Formula & Space group & System & Functional & Remark & Result & observed \\
\hline
cubic BaFeO3 & Pm-3m, #221 & at 3 GPa & r2SCAN & without LO-TO splitting & highest-frequency Γ mode without LO–TO splitting 461 1/cm & - \\
W5Mo4 & I4/mmm & at 5 GPa & r2SCAN & - & volume strain εV -1.606 % & - \\
MgSc2Au & Fm-3m, #225 & - & r²SCAN+SOC & - & calculated E_gap 0.0 eV & - \\
In3AlP3As & Pmm2, #25 & - & HSE06 & - & calculated E_gap 1.6 eV & - \\
B2 PdCu & - & -1.5% biaxial strain in the (111) plane, other dimensions held & LDA & - & calculated E_gap 0.0 eV & unstrained PdCu (Pm-3m): band gap = 0 eV (metallic, no gap) \\
ZrPtS2Se2 & P3m1, #156 & on the lattice of TiPtS2Se2 & r²SCAN+D3(BJ) & without LO-TO splitting & highest-frequency Γ mode without LO–TO splitting 355 1/cm & - \\
Ca2LaTaO6 & R-3, #148 & -1.6% biaxial strain in the (0001) plane & r2SCAN & - & cell length a 5.831 Å; unit cell dimension c 14.44 Å; density ρ 5.810 g/cm^3; avg. NN distance rNN 2.089 Å; smallest first-neighbour distance of calcium 2.274 Å; maximum distance from Ca to its first-shell neighbors 2.537 Å & - \\
CsInCl2 & C2/c, #15 & - & HISS & - & calculated direct gap Eg,dir 3.405 eV & - \\
W2CuAl5 & P4/mmm, #123 & - & PET-OMAD-S (machine-learned potential) & - & formation energy per atom -0.1 eV atom⁻¹ & - \\
CClF3 & Cmc2_1, #36 & at 4 GPa & rVV10 & without LO-TO splitting & highest-frequency Γ mode without LO–TO splitting 1083 1/cm & - \\
SrSnN2 & I-42d, #122 & on the lattice of CaSnN2 & SOGGA & - & lowest zone-centre optic mode frequency (negative when imaginary) 132.1 1/cm & - \\
SrCO3 & R3m, #160 & - & PBEsol & - & harmonic mean of the directional hole effective masses 1.793 m_e; GH 31.61 GPa; isotropic Young's modulus in the Voigt–Reuss–Hill (VRH) scheme 79.80 GPa; elastic constant C11 151.7 GPa; elastic constant C12 46.72 GPa & SrCO3 (strontianite (aragonite type), Pnma): shear modulus = 32 GPa (single crystal, 298 K, aggregate from single-crystal stiffnesses, Brillouin spectroscopy) \\
Sr2Mg2Ag2Si3Ge & C2 & - & PET-MAD-S 1.6 (machine-learned potential) & - & GH 43.07 GPa; isotropic Young's modulus in the Voigt–Reuss–Hill (VRH) scheme 104.3 GPa; νH 0.211; speed of sound (longitudinal, polycrystalline) 5.039 km/s; S-wave velocity of the polycrystalline material 3.048 km/s; elastic Debye temperature θD 361.5 K & - \\
HgBiAs & R3m, #160 & - & PET-OMat-S (machine-learned potential) & doubtful: it relaxed to a cell whose proportions differ from the given one's by over 8% & elastic constant C44 4.94 GPa; νH 0.330; speed of sound (longitudinal, polycrystalline) 1.831 km/s; S-wave velocity of the polycrystalline material 0.923 km/s; elastic Debye temperature θD 96.82 K & - \\
Ca2PtNi3 & R-3m, #166 & - & HSE06 & - & calculated E_gap 0.0 eV & - \\
CaLaAu2 & Fm-3m & - & r²SCAN+rVV10 & - & density of states within about 0.2 eV of the Fermi energy 0.660 states/eV per atom; avg. Fermi velocity vF 5.800 10⁵ m/s & - \\
AlSiCN & P3m1, #156 & at 4 GPa & PBEsol & - & cell volume per atom 10 Å³/atom & - \\
TaTiW2 & Imm2, #44 & - & rev-vdW-DF2 & - & density of states within about 0.2 eV of the Fermi energy 0.918 states/eV per atom; avg. Fermi velocity vF 4.187 10⁵ m/s & - \\
Ga5N2AsSb2 & R3m & - & PET-OMat-S (machine-learned potential) & - & GH 14.83 GPa; isotropic Young's modulus in the Voigt–Reuss–Hill (VRH) scheme 40.98 GPa; elastic constant C11 62.52 GPa; elastic constant C12 47.32 GPa; elastic constant C13 51.08 GPa; elastic constant C33 121.1 GPa & - \\
chalcostibite CuSbS2 & Pnma, #62 & +3.6% uniaxial strain along [100], other dimensions held & r2SCAN & without LO-TO splitting & highest-frequency Γ mode without LO–TO splitting 331 1/cm & CuSbS2 (chalcostibite, Pnma): highest zone-centre phonon = 335 cm⁻¹ (film, Raman) \\
Cu3Au-type MnNi3 & - & +1% uniaxial strain along [001] & HISS & doubtful: the run may have ended in a false, metastable or unconverged electronic or spin state & density of states within about 0.2 eV of the Fermi energy 0.305 states/eV per atom; near-EF spin polarization -28.36 %; elastic strain energy -0.139 meV per atom; uniaxial stress σ (positive in tension) -0.060 GPa & - \\
MgHg4STe4 & I-4m2, #119 & +0.75% biaxial strain in the (001) plane & PBEsol & without LO-TO splitting & highest-frequency Γ mode without LO–TO splitting 264 1/cm & - \\
TiAuAl2 & P4/mmm, #123 & - & MS-PBEl & - & formation energy per atom -0.6 eV atom⁻¹ & - \\
Sr2Ni2Si5Ge & Amm2, #38 & - & optB88-vdW & - & density of states within about 0.2 eV of the Fermi energy 0.331 states/eV per atom & - \\